Computed values

compound & space group & system & functional & remark & top zone-centre optical mode [cm^-1] & measured \\
\hline
Li3PS4 & I-42m & - & PET-OMAD-S (machine-learned potential) & without LO-TO splitting & 531 & - \\
CsCl-type RuSi & - & biaxial ε_∥ = +1%, (001) plane & optB88-vdW & without LO-TO splitting & 182 & - \\
SnPbSi14 & P-42m & on the lattice of SnGeSi14 & GFN1-xTB (tight binding) & without LO-TO splitting & 464 & - \\
hexagonal ordered W₀.₅Mo₀.₅S₂ & P6̄m2 & - & PBE+D3(BJ) & without LO-TO splitting & 467 & - \\
Cd2SeTe & R3m & +3% biaxial strain in the (0001) plane, other dimensions held & Stillinger-Weber (force field) & without LO-TO splitting & 228 & - \\
WSe₂ & - & 2D sheet & SCAN & without LO-TO splitting & 309 & - \\
trigonal Mg₂CdZnSe₄ & P3m1 & - & PBEsol & without LO-TO splitting & 308 & - \\
CuPt-ordered In₀.₅Ga₀.₅P & R3m & +2% (0001) biaxial strain, out-of-plane dimension fixed & GFN1-xTB (tight binding) & without LO-TO splitting & 325 & unstrained In0.5Ga0.5P (alloy, F-43m): highest zone-centre phonon = 372 cm⁻¹ (infrared transmission) \\
1T-RhTe2 & P-3m1 & +2.4% biaxial strain in the (0001) plane & PET-MAD-S 1.6 (machine-learned potential) & without LO-TO splitting & 177 & - \\
alpha-Sn & Fd-3m & +1.5% biaxial strain in the (001) plane, other dimensions held & GFN1-xTB (tight binding) & without LO-TO splitting & 208 & Sn (alpha-Sn, diamond structure, Fd-3m): highest zone-centre phonon = 197 cm⁻¹ (film, Raman spectroscopy) \\
rhombohedral AuCu₅Cl₆ & R3 & - & PET-OMat-S (machine-learned potential) & without LO-TO splitting & 267 & - \\
YGaN2 & P3m1 & -2.4% biaxial strain in the (0001) plane & PBEsol & without LO-TO splitting & 651 & - \\
B20 CoSi & P2₁3 & biaxial ε_∥ = +0.5%, (111) plane & GFN1-xTB (tight binding) & without LO-TO splitting & 410 & unstrained CoSi (P213): highest zone-centre phonon = 420 cm⁻¹ (single crystal, infrared reflectivity) \\
hexagonal InGaS₃ & P6₃/mmc & - & PET-OMAD-S (machine-learned potential) & without LO-TO splitting & 366 & - \\
NaCl-type CdS & - & - & PBEsol & doubtful; without LO-TO splitting & 143 & CdS (F-43m): highest zone-centre phonon = 246 cm⁻¹ (film, 4.1 nm, 100 K, in situ resonant Raman) \\
cubic perovskite BaMoO₃ & - & biaxial ε_∥ = +1%, (110) plane & PBEsol & without LO-TO splitting & 557 & - \\
rutile SnO₂ & - & biaxial ε_∥ = -1%, (110) plane & SevenNet-0 (machine-learned potential) & without LO-TO splitting & 722 & unstrained SnO2 (rutile, P42/mnm): highest zone-centre phonon = 779.5 cm⁻¹ (powder, 80 K, Raman spectroscopy) \\
trigonal Mo₄Al₂CO & P3̄m1 & - & MACE-MPA-0 (machine-learned potential) & without LO-TO splitting & 436 & - \\
rhombohedral InGa₂AlO₆ & R3 & - & SevenNet-0 (machine-learned potential) & without LO-TO splitting & 645 & - \\
tetragonal BaTiO₃ & - & biaxial ε_∥ = +1.5%, (100) plane & LDA & without LO-TO splitting & 521 & unstrained BaTiO3 (P4mm): highest zone-centre phonon = 515 cm⁻¹ (single crystal, Raman) \\
tetragonal MoCo & P4/mmm & - & LDA & without LO-TO splitting & 241 & - \\
SnO & - & 2D sheet, biaxial strain ε_∥ = +2% & SevenNet-l3i5 (machine-learned potential) & without LO-TO splitting & 382 & - \\
SnGeO4 & Cmmm & +0.5% uniaxial strain along [100] & PBE & without LO-TO splitting & 740 & - \\
fluorite-type CoSi₂ & - & biaxial ε_∥ = -1%, (001) plane & PW91 & without LO-TO splitting & 342 & - \\
Co3O4 & Fd-3m & +3% biaxial strain in the (001) plane & CHGNet 0.3.0 (machine-learned potential) & without LO-TO splitting & 380 & unstrained Co3O4 (Fd-3m): highest zone-centre phonon = 689.6 cm⁻¹ (polycrystal, 295 K, Raman) \\
WPCl & - & 2D sheet, biaxial strain ε_∥ = +1% & PBEsol & without LO-TO splitting & 397 & - \\
L10 FePt & P4/mmm & -1% biaxial strain in the (001) plane & LDA & without LO-TO splitting & 242 & - \\
Zn3SSe2 & P3m1 & +1% uniaxial strain along [1-100] & PBEsol & without LO-TO splitting & 307 & - \\
hexagonal TiAl & P6̄m2 & - & PET-OMat-S (machine-learned potential) & without LO-TO splitting & 353 & - \\
orthorhombic WMo₂Si₆ & C222 & uniaxially strained by -1.5% along [010] & PET-OMAD-S (machine-learned potential) & without LO-TO splitting & 411 & - \\
trigonal InGaAlP₃ & P3m1 & - & PBEsol & without LO-TO splitting & 430 & - \\
PbSnSSe & P4/mmm & +1% uniaxial strain along [110] & PBE & without LO-TO splitting & 102 & - \\